First-principles data

Mg2Zn3STe4 (space group R3m), (11-20) surface, 4.3 Å film by r2SCAN meta-GGA → VBM depth below vacuum 5.80 eV
Ga3RuSc3Ge2 (space group P31m, trigonal), neutral Sc interstitial (Sc_i), 54-atom supercell, elemental reference states by r2SCAN meta-GGA → E_f 2.84 eV
HfTi3Pd4In2Sb2 (space group C2) by MACE-MPA-0+D3(BJ) (machine-learned potential) → average volume per atom 19.6 Å3/atom
Cr5Pt3 (space group Cmmm), Fe substituting for Pt (next to 8 Cr and 4 Pt), 1 in 12 by BEEF-vdW (remark: doubtful: it includes the strain energy of another functional's geometry) → energy of substitution 0.30 eV
Zn3CdS4 (space group R3m, rhombohedral) by HSE06 hybrid DFT → theoretical largest gap near E_F 2.722 eV, theoretical energy of the lowest unoccupied state relative to the highest occupied state 2.722 eV [lab value: Cd0.25Zn0.75S (alloy, P63mc): band gap = 3.2 eV (film, optical absorption)]
Bi4Y5Te (space group I4/m, tetragonal), neutral antisite Te on the Y sublattice (TeY) (next to 4 Bi and 2 Te), 30-atom supercell, elemental reference states by HSE06 hybrid DFT (remark: doubtful: it includes the strain energy of another functional's geometry) → E_f 4.10 eV
AuZr2Hf (space group P4/mmm, tetragonal) by SCAN+rVV10 → theoretical electronic band gap 0.00 eV
Ca2MnWO6 (space group P21/c), neutral W-on-Mn antisite, 40-atom cell, from the pure elements by r²SCAN+rVV10 (remark: not the ground state; doubtful: it includes the strain energy of another functional's geometry) → E_f 2.65 eV
MoNb2Se2Te4 (space group P3m1, trigonal), Bi-for-Te substitution (BiTe) (site 3 of 4), 1 out of 16 by r²SCAN+rVV10 → cell parameter a 3.508 Å, c-axis length 21.58 Å, mean dopant-site bond length (CN = 3) 3.010 Å, ΔV/V (per-atom volumes) -0.611 %
NiIrSi(100) surface (space group P4/nmm, tetragonal), film thickness 12.2 Å by r2SCAN meta-GGA → density of states within about 0.2 eV of the Fermi energy 0.762 states/eV per atom
gamma-H4NBr, isolated sheet, 2L by DFT-LDA → cleavage energy 0.51 J/m2
Ti3MgN (space group R-3m, rhombohedral) by HSE06 hybrid DFT → density of states within about 0.4 eV of the Fermi energy 0.490 states/eV per atom